We ran PET-OMAD-S (machine-learned potential) on K2C4N4IBr in C2/m, monoclinic and found that its formation energy is 0.1 eV/atom. When GaInK2H4 in Amm2, orthorhombic is calculated with PBEsol (remark: without LO-TO splitting), the highest-frequency Γ mode without LO–TO splitting is 1580 cm⁻¹. We ran sX-LDA on HfSnO4 in Cmmm and found that its volume per atom is 12 Å3/atom. We ran r2SCAN on AgSr2LiO4 in P4/mmm, tetragonal and found that its formation energy is -2.0 eV/atom. When chalcopyrite AIS is calculated with r²SCAN+D3(BJ), the volume per atom is 24 Å3/atom. When AgInS2 (I-42d) is measured, the volume is 24.16 Å³/atom (diffraction). When SrSF6 in C2, monoclinic (on the lattice of BaSF6) is calculated with PBEsol, the lowest optical phonon frequency at Γ (imaginary shown as negative) is 39.86 cm⁻¹, the direction-averaged optical dielectric constant is 2.255 and the direction-averaged n(0) is 1.502. When CdCuAs in P63mc, hexagonal is calculated with HSE06, the lowest optical phonon frequency at Γ (imaginary shown as negative) is 19.72 cm⁻¹. When AlZn2Rh in I-4m2, tetragonal is calculated with PBEsol, the compression modulus is 154 GPa. When Ca3BaO4 in P4/mmm, tetragonal is calculated with PBEsol, the Debye temperature derived from elastic moduli is 479.9 K. When PbGe3 in R-3m, rhombohedral is calculated with PBEsol, the compression modulus is 51 GPa. We ran PBEsol+SOC on PdTiTe4 in P-3m1, trigonal (on the lattice of PtPdTe4) and found that its maximum site-projected spin moment is 0.364 μ_B and its maximum absolute site-resolved orbital moment m_orb is 0.002 μ_B. We ran r2SCAN on AlGa2InO6 in R-3, rhombohedral (+0.75% biaxial strain in the (0001) plane) and found that its strain energy is 1.868 meV atom⁻¹ and its average in-plane stress (tensile positive) is 3.773 GPa. When GeSi2 in I41/amd, tetragonal (+0.8% biaxial strain in the (001) plane) is calculated with HSEsol, the calculated minimum direct band gap is 0.858 eV. We ran HSE06 on Co2TiGe in Fm-3m, cubic (remark: doubtful) and found that its calculated E_g is 0.0 eV. When CoNiCu2 in P4/mmm, tetragonal is calculated with r2SCAN (remark: without LO-TO splitting), the highest-frequency Γ mode without LO–TO splitting is 276 cm⁻¹. When CdCu2SiSeTe3 in Cm, monoclinic is calculated with evGW0@r²SCAN, the calculated E_g is 0.9 eV.